{"formula": "CePt2Si2", "sg": "P4/nmm", "xc": "HSE06", "theoretical band gap [eV]": 0.00, "lab value": "band gap 0 eV (CaBe2Ge2 type, a metal, no gap)"}
{"formula": "La6PdTe5", "sg": "C2/m", "xc": "HSE06", "theoretical band gap [eV]": 0.00}
{"formula": "C13H14Cl2N2Zn", "sg": "P2_1/m", "xc": "HSE06", "theoretical band gap [eV]": 4.81}
{"formula": "Y12Pd6Sn", "sg": "Im-3", "xc": "r²SCAN", "theoretical band gap [eV]": 0.00}
{"formula": "ScMg3Ag2", "sg": "Pmc2_1", "xc": "r²SCAN", "theoretical band gap [eV]": 0.00}
{"formula": "KCe2Cl4F3", "sg": "Cmmm", "xc": "HSE06", "theoretical band gap [eV]": 4.71}
{"formula": "Cu10Zn4FeGe5S20", "sg": "C2", "xc": "HSE06", "theoretical band gap [eV]": 1.74}
{"formula": "Lu2Ti4O11", "sg": "C2/c", "xc": "GW (G0W0 from r2SCAN)", "theoretical band gap [eV]": 5.08}
{"formula": "Rb2NbSe2S", "sg": "C2/m", "xc": "HSE06", "theoretical band gap [eV]": 1.81}
{"formula": "K3NpCl6", "sg": "R-3", "xc": "HSE06", "theoretical band gap [eV]": 3.82}
{"formula": "Ca3Zn2P4", "sg": "C2/m", "xc": "GW (G0W0 from HSE06)", "theoretical band gap [eV]": 0.50}
{"formula": "ZrSnS3", "sg": "P2_1/m", "xc": "r2SCAN+rVV10", "theoretical band gap [eV]": 0.28, "lab value": "ZrSnS3 (Pnma): band gap 1.16 eV (powder, optical measurement)"}
{"formula": "K3BiNp2Se6", "sg": "C2/m", "xc": "HSE06", "theoretical band gap [eV]": 2.46}
{"formula": "CoSb2O3Cl2", "sg": "P-1", "xc": "r2SCAN+U+rVV10", "theoretical band gap [eV]": 3.15}
{"formula": "K3AgH4", "sg": "Imm2", "xc": "HSE06", "theoretical band gap [eV]": 3.03}
{"formula": "face-centered cubic Sn", "xc": "HSE06", "theoretical band gap [eV]": 0.00, "lab value": "Sn (α): band gap 0.0 eV (0 K, direct)"}
{"formula": "RaPa2S5", "sg": "I4/mcm", "xc": "r2SCAN+rVV10", "theoretical band gap [eV]": 0.00}
{"formula": "AcWN3", "sg": "R3c", "xc": "HSE06", "theoretical band gap [eV]": 1.84}
{"formula": "Na3Mg2OsO6", "sg": "C2/m", "xc": "HSE06", "theoretical band gap [eV]": 2.85}
{"formula": "CdTeO4", "sg": "P2/c", "xc": "HSE06", "theoretical band gap [eV]": 2.32}
{"formula": "PbGa2I2Br2", "sg": "C2/m", "xc": "HSE06", "theoretical band gap [eV]": 2.76}
{"formula": "Rb2Np2SnSe6", "sg": "C2/m", "xc": "HSE06", "theoretical band gap [eV]": 1.37}
{"formula": "C24H28Cl4N4O4Pt", "sg": "P-1", "xc": "r2SCAN+rVV10", "theoretical band gap [eV]": 2.45}
{"formula": "Cr4Mn5", "sg": "I4/mmm", "xc": "r²SCAN", "theoretical band gap [eV]": 0.00}